Simulation summary

PBE+D3(BJ) run on MoSTe in R3m finished: cell volume per atom = 20.1 Å3/atom
SevenNet-0 (machine-learned potential) run on Nb₃WTe₆S₂, freestanding sheet finished: ΔE_mix vs. isostructural 2D W₂Te₃S and 2D Nb₂Te₃S = -4.549 meV/atom
MACE-MPA-0 (machine-learned potential) run on Sr-Pt-Cd compound Sr₂Pt₂Cd in Immm, (100) slab, 6.8 Å slab finished: surface formation energy = 0.71 J m-2
DFT-r2SCAN run on beta-pyrochlore CsOs₂O₆ (remark: doubtful: the average over energy may be far from the value at the Fermi level itself, and can even change the other way) finished: mean density of states in a window of roughly ±0.4 eV centred on E_F = 0.598 states/eV per atom
PBE+rVV10L run on YPtCu4 in F-43m finished: mean density of states in a window of roughly ±0.4 eV centred on E_F = 0.481 states/eV per atom
DFT-PBE run on Ru-Cu-Al compound Ru₂CuAl in Pmn2₁ finished: mean density of states in a window of roughly ±0.4 eV centred on E_F = 0.993 states/eV per atom
PW91 run on γ′-NbCo₃, neutral cobalt antisite on the niobium site, 32-atom simulation cell, Co-rich chemical potentials (remark: doubtful: it includes the strain energy of another functional's geometry) finished: defect formation enthalpy ΔH_f = 0.93 eV
DFT (LDA) run on Ni-Sn compound Ni₃Sn₄ in C2/m (remark: doubtful: it includes the strain energy of another functional's geometry) finished: E_f = -0.21 eV/atom [expt.: formation enthalpy = -168 kJ/mol, or -0.2487 eV/atom (solution calorimetry in liquid tin)]
DFT-r2SCAN run on ordered W₀.₅Mo₀.₅Si₂(110) surface in Cmme, 5.9 Å slab finished: mean density of states in a window of roughly ±0.2 eV centred on E_F = 0.527 states/eV per atom
BLYP run on HfSiO₄(010) surface in Cmmm, 9.8 Å slab (remark: doubtful: it includes the strain energy of another functional's geometry) finished: surface formation energy = 1.21 J m-2
DFT-PBEsol run on ordered Si₀.₅Ge₀.₅O₂ in P6₃mc finished: E_f = -2.10 eV/atom
r²SCAN+SOC run on lautite (CuAsS), substitutional phosphorus impurity at the sulfur site, on 1 of 8 sublattice sites finished: mean density of states in a window of roughly ±0.4 eV centred on E_F = 0.148 states/eV per atom
DFT-PBE run on InCdAlO4 in R3m finished: unit-cell parameter a = 3.358 Å, cell parameter along the c axis = 27.21 Å, density = 5.964 g/cc, mean nearest-neighbour distance = 2.016 Å, In–neighbour distance averaged over the 6 closest atoms = 2.217 Å
DFT (LDA) run on Cd₂PbHg₃S₃Se₃ in P31m finished: energy of mixing ΔE_mix (reference states: CdHgSSe and PbHgSSe, both in space group P3m1) = -7.562 meV/atom
DFT-r2SCAN run on Ca3H2I4 in I4/mmm, (100) surface, 8.9 Å film finished: electron affinity χ = 2.85 eV
DFT-r2SCAN run on norsethite BaMgC₂O₆(112̄0) surface in R3̄m, 10.1 Å slab finished: electron affinity χ = 2.43 eV
DFT-PBE run on Ta2O5 in Cmmm, (010) surface, 6.6 Å film finished: E_vac − E_VBM = 5.61 eV
SevenNet-0 (machine-learned potential) run on MnVInB₂ (manganese vanadium indium boride) in C2/m (remark: doubtful: it relaxed to a cell whose proportions differ from the given one's by over 8%) finished: G_VRH = 28.19 GPa, VRH Young's modulus = 78.64 GPa, maximum zone-centre phonon frequency ω_max of the modelled cell = 798.0 cm⁻¹, energy of mixing ΔE_mix (reference states: Mn₂InB₂ and V₂InB₂, both in space group Cmmm) = 0.468 meV/atom
HSE06@PBE run on HfSnO₄ (hafnium tin oxide) in C2/m, (110) slab, 11.3 Å slab finished: E_vac − E_VBM = 8.63 eV
DFT-r2SCAN run on ordered TiSi₀.₅Ge₀.₅ in Pmmm, substitutional zinc impurity at the silicon site, on 1 of 8 sublattice sites finished: mean density of states in a window of roughly ±0.4 eV centred on E_F = 0.576 states/eV per atom
PBE+D3(BJ) run on ordered MoS₁.₅Se₀.₅ in C2/m, freestanding sheet, 2 layers thick finished: mean nearest-neighbour distance = 2.419 Å, separation of the outermost nuclei along the surface normal = 9.480 Å, average layer spacing d_avg = 6.085 Å
WC run on CuAg3O2 in R-3m (remark: doubtful: it includes the strain energy of another functional's geometry) finished: energy of mixing ΔE_mix (reference states: Cu₂O and Ag₂O, both in space group Pn3̄m) = -21.00 meV/atom
MACE-MPA-0 (machine-learned potential) run on Co-Ag-Pd compound Co₄Ag₃Pd in R3̄m finished: C44 = 48.90 GPa, maximum zone-centre phonon frequency ω_max of the modelled cell = 244.3 cm⁻¹, ν_H = 0.327, polycrystalline longitudinal sound velocity = 4.779 km s⁻¹, polycrystalline shear wave velocity = 2.424 km s⁻¹, Debye temperature from elastic constants = 333.2 K
PBE+D3(BJ) run on Bi₂InSbTe₆ in Cm, freestanding sheet, 1 layer thick finished: mean nearest-neighbour distance = 3.005 Å, separation of the outermost nuclei along the surface normal = 7.476 Å, unit-cell parameter a = 4.303 Å, lattice parameter b = 7.432 Å
r²SCAN+rVV10 run on NbWSe4 in C2/m, sheet, 1 layer finished: mean density of states in a window of roughly ±0.2 eV centred on E_F = 0.529 states/eV per atom
DFT-PBE run on CoNi₂Si₆ (cobalt nickel silicide) in P3̄m1, (112̄0) slab, 7.6 Å slab finished: electron work function = 4.87 eV
WC run on CdZnS2 in R3m, (11-20) surface, 6.0 Å film finished: theoretical minimum direct band gap = 2.220 eV
DFT (LDA) run on CuI in P3m1, sheet, 1 layer finished: directional harmonic mean hole mass ⟨1/m_h*⟩⁻¹ = 0.434 m₀
DFT-PBE run on Sc-Au compound ScAu₃ in P6₃/mmc, (0001) slab, 7.2 Å slab finished: theoretical energy gap = 0.00 eV
DFT (LDA) run on TiNbGe₄ (titanium niobium germanide) in F222 finished: mean density of states in a window of roughly ±0.2 eV centred on E_F = 0.335 states/eV per atom
DFT-PBEsol run on Gd₂O₂Se(101) surface in I4/mmm, 7.3 Å slab finished: electron affinity χ = 2.38 eV
DFT-PBE run on ordered Ta₀.₅Nb₀.₅C in R3̄m, neutral oxygen interstitial, 28-atom cell, μ_i = μ_i(pure element) finished: defect formation enthalpy ΔH_f = 1.92 eV